Calculations on the (100) face of tetragonal BaO3Pb (#140) (12.0-Å-thick slab) with PBE+D3 yield an ionization potential (IP) of 5.99 eV.

With LDA, we obtain for a sheet of HfTiS4 (C2/c) (2 layers) a conduction band minimum below the vacuum level of 5.87 eV.

Calculations on the (0001) face of Bi-I (11.5-Å-thick slab) with PBE yield a work function of 4.22 eV. When Bi (rhombohedral, R-3m) is measured, the work function is 4.34 eV.

Calculations on CuPt-ordered GaAs0.5Sb0.5 (#160) with PBE yield a mean atomic volume of 27.0 Å^3/atom.

Calculations on an In-on-Si substitution (InSi) in MgO4SiZn (#74) (sublattice concentration 1/8) with r2SCAN+rVV10 (remark: doubtful: it includes the strain energy of another functional's geometry) yield a substitutional energy of 4.51 eV.

Calculations on the (10-10) face of AlRhTh (#189) (6.1-Å-thick slab) with PBEsol yield a γ_surf of 1.63 J/m2.

Calculations on Ag3Ir (Pm-3m) with PBEsol yield a mean density of states in a window of roughly ±0.4 eV centred on EF of 0.791 states/eV per atom.

With BLYP+D3, we obtain for a Sn-on-Sb substitution (SnSb) in a sheet of BiSbSeTe2 (sublattice concentration 1/4) (remark: doubtful) a net spin magnetic moment per cell of 0.295 μB and a largest single-site spin moment (m_max) of 0.048 μB.

Calculations on a neutral interstitial Li atom (Li(i)) in N6Sc5Y (#164) (36-site supercell, all Δμ = 0 relative to the elemental phases) with PET-OMAD-S (machine-learned potential) yield an E_f of 2.16 eV.

Calculations on the (010) face of ordered GaAs0.8Sb0.2 (#8) (8.1-Å-thick slab) with PBE yield a conduction band minimum below the vacuum level of 3.80 eV.

Calculations on a (111) film of CdF2 (about 10 Å thick, with Br for the outermost F) with PBEsol yield an ionization potential (IP) of 7.13 eV.

Calculations on the (11-20) surface of Tl3AsSe3 (R3m) (9.8 Å film) with HSE06@PBE yield an ionization potential (IP) of 4.99 eV.

With PBEsol, we obtain for the (010) face of o-PRuZr (7.7-Å-thick slab) an average nearest-neighbor distance of 2.462 Å, a slab thickness between the outermost nuclei of 5.845 Å and a minimum interatomic distance of 2.288 Å.

Calculations on a neutral S monovacancy (VS) (next to 1 Cd and 3 Hg) in CdHg3S3Se3Zn2 (#157) (36-site supercell) with RPBE yield a computed widest band gap in the vicinity of the Fermi level of 1.233 eV and a computed energy gap between occupied and unoccupied states of 1.233 eV.

Calculations on BiGe2Sb3Te8 (#6) with SevenNet-l3i5 (machine-learned potential) (remark: doubtful: it includes the strain energy of another functional's geometry) yield a heat of formation of -0.14 eV per atom.

With r²SCAN, we obtain for O8Ta2TiV (#10) a total magnetic moment per atom of 0.24 μB/atom.

With HSE03, we obtain for a 2D form of S2Se2SnZr (#6) (1 ML) a computed energy band gap of 0.17 eV.

Calculations on the (001) face of ordered Mg0.5Zn0.5 (#12) (9.2-Å-thick slab) with PBE yield a γ_surf of 0.74 J/m2.

Calculations on the (11-20) face of Ge4NiRu (#166) (8.1-Å-thick slab) with PBEsol yield a γ_surf of 1.14 J/m2.

With PBE, we obtain for the (11-20) face of CdS4TeZn4 (#160) (8.0-Å-thick slab) an average nearest-neighbor distance of 2.357 Å, a slab thickness between the outermost nuclei of 7.191 Å and a minimum interatomic distance of 2.261 Å.

Calculations on the (100) face of B2FeMn (#31) (5.9-Å-thick slab) with MACE-MPA-0 (machine-learned potential) yield a γ_surf of 2.79 J/m2.

Calculations on a 2D form of P2Si (#55) (1 ML) with r2SCAN+D3(BJ) yield an ionization potential (IP) of 5.60 eV.

With HSE06, we obtain for the (11-20) face of F6RbSnTl (#156) (6.2-Å-thick slab) a conduction band minimum below the vacuum level of 1.44 eV.

With PBEsol, we obtain for the (100) face of ordered SnS0.5Se0.5 (#31) (6.2-Å-thick slab) an ionization potential (IP) of 5.16 eV.

With SCAN, we obtain for a neutral N-on-C antisite (NC) (site 2 of 2) in CNNb2 (#74) (32-site supercell) a mean density of states in a window of roughly ±0.4 eV centred on EF of 0.351 states/eV per atom.

With r²SCAN, we obtain for a 2D form of Bi2GeTe4 (#166) (1 ML) an ionization potential (IP) of 5.33 eV.

With rev-vdW-DF2, we obtain for CoCuAl2 (P4/mmm) a total magnetic moment per atom of 0.00 μB/atom.

Calculations on Zn4SO3 (Pm-3m) with AM05 yield a computed energy band gap of 1.08 eV.

With LDA, we obtain for Ge2P6Pb3Sn (#157) (remark: doubtful) a hole eff. mass (directional harmonic avg.) of 0.375 mₑ.

With rev-vdW-DF2, we obtain for a 2D form of AlB5N6 (#8) (1 ML) a heat of formation of -1.13 eV per atom.

Calculations on Co6Ni3TaV2 (#166) with LAK (remark: doubtful) yield a mean density of states in a window of roughly ±0.4 eV centred on EF of 0.576 states/eV per atom, a spin polarisation near the Fermi level of -39.42 % and a largest single-site spin moment (m_max) of 1.393 μB.

With PBE, we obtain for orthorhombic GePd a mean atomic volume of 16.6 Å^3/atom. As measured, it has a volume of 15.75 Å³/atom (diffraction).